Simulation summary

MoS2 [P42/mnm] by SCAN → mean atomic volume 18 Å³/atom; vs experimental value: MoS2 (R3m): volume = 17.68 Å³/atom (diffraction)
CaMnSi2O6 [R-3], -2% [11-20] uniaxial strain by DFT-r2SCAN → mean atomic volume 13 Å³/atom; vs experimental value: unstrained CaMnSi2O6 (C2/c): volume = 11.48 Å³/atom (diffraction)
PNS [P3_2] by r2SCAN+D4 → mean atomic volume 16 Å³/atom
In2SnI4 [C2/m], under 1 GPa by DFT-PBEsol → mean atomic volume 36 Å³/atom
Ba2AgAsO6 [I4/m] by N12 → mean atomic volume 13 Å³/atom
cadmium cyanamide (CdCN2) [R-3m] by DFT-PBEsol → mean atomic volume 13 Å³/atom; vs experimental value: volume = 13.10 Å³/atom (diffraction)
HfTaN [P3m1] by PET-OMat-S (machine-learned potential) → mean atomic volume 14 Å³/atom
Ba4Pt [P2/m] by GAM → mean atomic volume 57 Å³/atom
CaZn4Si3 [P4/mmm] by PET-OMat-S (machine-learned potential) → mean atomic volume 18 Å³/atom
Mg2Si [Fm-3m], at 6 GPa by DFT (LDA) → mean atomic volume 19 Å³/atom; vs experimental value: Mg2Si (Fm-3m) at ambient pressure: volume = 21.34 Å³/atom (diffraction)
C54-titanium disilicide, -1.2% (001) biaxial strain by MACE-MPA-0 (machine-learned potential) → mean atomic volume 14 Å³/atom; vs experimental value: unstrained TiSi2 (Fddd): volume = 14.14 Å³/atom (diffraction)
WNbFe [Imma] by DFT-PBEsol → mean atomic volume 15 Å³/atom
niobium subcarbide (Nb2C) [Pnnm] by rev-vdW-DF2 → mean atomic volume 14 Å³/atom
Sr3SSe2 [P-3m1] by r2SCAN+D3(BJ) → mean atomic volume 29 Å³/atom
In4AlSb3As2 [Imm2] by HSEsol → mean atomic volume 30 Å³/atom
rocksalt indium monotelluride by PBEsol+SOC → mean atomic volume 29 Å³/atom; vs experimental value: volume = 29.22 Å³/atom (diffraction)